Computed values

crystal	symmetry	system	functional	calculated energy band gap [eV]	experiment
Cu2Ga4P2Se3S	C2, No. 5	-	DD-RSH-CAM	1.62	-
NiCu4	-	(110) thin film, film thickness ~8 Å, {210}-oriented with respect to the parent cubic axes, Ir in place of the outermost Cu	vdW-DF-cx	0.00	-
Ba6Sc3AlO12	Amm2, No. 38	-	HSE06	3.22	-
ScTi2PtN(100) surface	I4/mcm, No. 140	5.7-Å-thick slab	r2SCAN	0.00	-
Hg4ZnS5	I-4m2, No. 119	-	HSE12	1.12	-
TiIr5(010) surface	Cmmm, No. 65	11.6-Å-thick slab	optPBE-vdW	0.00	-
CrPtNi3(100) surface	C2/m, No. 12	12.7-Å-thick slab	HSE06	0.00	-
CsCuCdS2	Cmme	-	HSE06	3.11	-
Hf2CN4(11-20) surface	P-3m1, No. 164	3.5-Å-thick slab	HISS+SOC	3.10	-
Cs2SnCl6	P-3m1	(10-10) surface, 18.7 Å film	HISS	4.85	bulk Cs2SnCl6 (Fm-3m): optical gap = 4.53 eV (powder, diffuse reflectance)
Ir2Co	I4/mmm	-	HSE06	0.00	-
EuI2	Pnma	-	HISS	3.68	-
MgCuP	P4/nmm	(001) surface, 12.2 Å film	mTASK	1.49	-
In3SbS6	P21/m, No. 11	-	r2SCAN+SOC	1.86	-
Sr3Cu2O5	Immm, No. 71	-	HSE06	0.00	-
tetragonal YNbO4	I41/a	(001) surface, 8.2 Å film	HSE12	5.86	bulk YNbO4 (C2/c): optical gap = 4.3 eV (luminescence excitation spectrum)